TiCrS2 (P-3m1) by DFT-r2SCAN -> net moment 0.99 μB/atom
MnTe (P6_3/mmc), +2.25% shear strain between [0001] and [1-100] by DFT-PBEsol -> net moment 0.00 μB/atom
MnMgCl2Br2 (C2/m) by rVV10 -> net moment 0.83 μB/atom
ScFeGe (P-62m), +1% biaxial strain in the (10-10) plane, other dimensions held by DFT-PBE (remark: doubtful) -> net moment 0.63 μB/atom
LiMnF3 (R-3), -0.5% biaxial strain in the (11-20) plane by DFT-PBEsol -> net moment 0.00 μB/atom
hcp Co (P6_3/mmc) by DFT-PBE -> net moment 1.60 μB/atom; vs experiment: saturation moment per atom = 1.71 μB
CrMoN2 (P3m1), on the lattice of WMoN2 by DFT-PBE -> net moment 0.48 μB/atom
BaMn4O8 (R-3m) by DFT-PBE -> net moment 0.77 μB/atom
AgCuCoSn (F-43m) by DFT-PBE -> net moment 0.22 μB/atom
Ca2TiMoO6 (I4/m) by rSCAN (remark: doubtful) -> net moment 0.20 μB/atom
FeB (Pnma) by DFT-PBE -> net moment 0.56 μB/atom; vs experiment: saturation moment per atom = 0.56 μB (extrapolated to 0 K)
FePdNiPt (P4/mmm) by DFT-r2SCAN -> net moment 1.20 μB/atom